Computed values

orthorhombic FeNi2Pt intermetallic in Pmmm, No. 47 was studied in GGA-PBEsol, where its formation energy equals -0.09 eV per atom. Within GGA-PBE, M-YTaO4 in C2/c is found to have a formation energy of -3.26 eV per atom. Experiment gives it a formation enthalpy of -2067 kJ/mol (powder, 298 K, oxide melt solution calorimetry). Within GGA-PBE, tetragonal Ag2PbGeSe4 in I-4, No. 82 is found to have a formation energy of -0.24 eV per atom. alpha-quartz GeO2 was studied in SevenNet-0 (machine-learned potential), where its formation energy equals -1.67 eV per atom. As measured, GeO2 (P3221) has a formation enthalpy of -550 kJ/mol (298 K, thermochemical tables). Within r²SCAN, tetragonal Ga4Al3As6Sb in I-4m2, No. 119 (remark: doubtful: it includes the strain energy of another functional's geometry) is found to have a formation energy of -0.46 eV per atom. Within PBE+U, monoclinic Cs2Li4Fe2O5 (cesium lithium iron oxide) in P2_1/c, No. 14 is found to have a formation energy of -1.69 eV per atom. Pt4TiSi3 in Pm was studied in GGA-PBEsol, where its formation energy equals -0.72 eV per atom. Within GGA-PBEsol, orthorhombic KYHf2O6 (potassium yttrium hafnium oxide) in Amm2, No. 38 is found to have a formation energy of -3.24 eV per atom. orthorhombic Sr4Y2Fe2O9 (strontium yttrium iron oxide) in Fmmm, No. 69 was studied in PBE+U, where its formation energy equals -2.89 eV per atom. Within PBE+U, triclinic Sr3NbV2O9 (strontium niobium vanadium oxide) in P1, No. 1 is found to have a formation energy of -3.05 eV per atom. Within PW91, trigonal Mg3Sb2 (magnesium antimonide) in P-3m1, No. 164 is found to have a formation energy of -0.39 eV per atom. In experiments on it, the formation enthalpy is -300 kJ/mol (hexagonal, 298 K). rhombohedral Co4GaGe3 (cobalt gallium germanide) in R3, No. 146 was studied in r²SCAN (remark: doubtful: it includes the strain energy of another functional's geometry), where its formation energy equals -0.11 eV per atom. Within revPBE, ScNbO2 in R-3m (remark: doubtful: it includes the strain energy of another functional's geometry) is found to have a formation energy of -1.99 eV per atom. Within rev-vdW-DF2, orthorhombic Sn3MoSe8 (tin molybdenum selenide) in Pmm2, No. 25 is found to have a formation energy of -0.20 eV per atom. Within PET-OMAD-S (machine-learned potential), In3AsSb2 in P3m1 is found to have a formation energy of -0.10 eV per atom. Within PET-OMat-S+D3(BJ) (machine-learned potential), monoclinic CuSbCl4 in C2/m, No. 12 is found to have a formation energy of -0.85 eV per atom. Within GGA-PBE, hexagonal TiCrP (titanium chromium phosphide) in P-62m, No. 189 is found to have a formation energy of -0.96 eV per atom. Mn2NiLiSb2 in R3m was studied in PET-OMat-S (machine-learned potential), where its formation energy equals -0.07 eV per atom. monoclinic InGaAlN3 (indium gallium aluminum nitride) in Cc, No. 9 was studied in GGA-PBE, where its formation energy equals -0.58 eV per atom. Within GGA-PBEsol, trigonal AuPdSn2 intermetallic in P3m1, No. 156 is found to have a formation energy of -0.40 eV per atom. Within GGA-PBE, orthorhombic B3PAsSb in Imm2, No. 44 (remark: doubtful: it includes the strain energy of another functional's geometry) is found to have a formation energy of 0.08 eV per atom. orthorhombic Zr3GeO8 in Pmm2, No. 25 was studied in LDA, where its formation energy equals -3.32 eV per atom. Within LDA, rhombohedral ScAlO3 (scandium aluminum oxide) in R3c, No. 161 (remark: doubtful: it includes the strain energy of another functional's geometry) is found to have a formation energy of -3.63 eV per atom. trigonal SiC in P3m1, No. 156 was studied in r²SCAN+rVV10 (remark: doubtful: it includes the strain energy of another functional's geometry), where its formation energy equals 0.52 eV per atom. Experimentally, SiC (phase not stated) has a formation enthalpy of -0.325 eV/atom (298 K). tetragonal LaCu2Si2 (lanthanum copper silicide) in I4/mmm, No. 139 was studied in r²SCAN (remark: doubtful: it includes the strain energy of another functional's geometry), where its formation energy equals -0.62 eV per atom. rhombohedral SrAsFeMnO6 in R3, No. 146 was studied in GGA-PBE, where its formation energy equals -1.71 eV per atom. Within GGA-PBE, MgLa4HgSe8 in I-4 is found to have a formation energy of -1.57 eV per atom. Within SevenNet-l3i5 (machine-learned potential), PtCuGe2 in Pnnm is found to have a formation energy of -0.25 eV per atom. Pd4GeSi3 in P21/m was studied in GGA-PBE, where its formation energy equals -0.50 eV per atom. Within LAK, orthorhombic VSnO4 (vanadium tin oxide) in Cmmm, No. 65 (remark: doubtful: it includes the strain energy of another functional's geometry) is found to have a formation energy of -2.35 eV per atom. trigonal CdMgSSe in P3m1, No. 156 was studied in LDA (remark: doubtful: it includes the strain energy of another functional's geometry), where its formation energy equals -0.93 eV per atom. Within LDA, a sheet of GeSnSe4 (remark: doubtful: it includes the strain energy of another functional's geometry) is found to have a formation energy of -0.16 eV per atom.